formula & space group & system & method & Pourbaix decomposition energy at pH 7 and 1.23 V [eV per atom] & proportion of atoms other than O and H forming aqueous or gaseous species at 1.23 V and pH 7 [%] & volume of O-bearing solid corrosion products normalized to the volume of material consumed (pH 7, 1.23 V) \\
\hline
sodium scandium bismuth telluride NaSc3Bi2Te2 & R-3m, No. 166 & pH: 7 & a Pourbaix diagram (r2SCAN+rVV10, with tabulated energies of ions and oxides) & 4.67 & 12 & 1.2 \\
intermetallic CaCu3Zn2 & Cmmm, No. 65 & pH: 7 & a Pourbaix diagram (r2SCAN, with tabulated energies of ions and oxides) & 2.93 & 50 & 0.7 \\